Computed values

Formula  Space group  Case  expt.  Functional  Remark  Result
Cu5Co3  P-6m2, no. 187  using the Cu5Al3 cell parameters  -  r2SCAN  -  net magnetization 0.74 μ_B/atom
ScGaAlN3  Imm2, no. 44  -  -  SevenNet-l3i5 (machine-learned potential)  -  cell volume per atom 10.0 Å3/atom
ZnSnSeTe  P-6m2  -  -  LDA  doubtful: it relaxed to a cell whose proportions differ from the given one's by over 8%  cell volume per atom 30.3 Å3/atom
θ-CuGa2  -  (001) biaxial strain, ε = -1.5%  -  PBEsol  -  strain perpendicular to the (001) plane 0.971 %
Ni2Cu5  R-3m, no. 166  (0001) biaxial strain, ε = +2.4%  -  LDA  -  cell volume per atom 11.0 Å3/atom
ordered In0.5Ga0.5As  P3m1, no. 156  -  -  vdW-DF2  -  cell volume per atom 29.5 Å3/atom
LiMg2Zn  Fm-3m, no. 225  -  -  PBE  -  DOS within ~0.2 eV of EF 0.258 states/eV per atom; ⟨vF⟩ 10.92 10⁵ m/s; Hill shear modulus 31.26 GPa; Young's modulus (Voigt–Reuss–Hill average) 74.77 GPa; C11 62.19 GPa; C12 30.35 GPa
Sb  P63/mmc, no. 194  -  a = 3.33, c = 5.23 Å (diffraction); Sb (hex, R-3m): density 6.697 g/cm³  PBE  -  ρ 7.356 g cm⁻³; mean nearest-neighbour (NN) spacing 3.322 Å; unit-cell parameter a 3.458 Å; lattice constant c 5.310 Å; d_min(Sb–any atom) 3.322 Å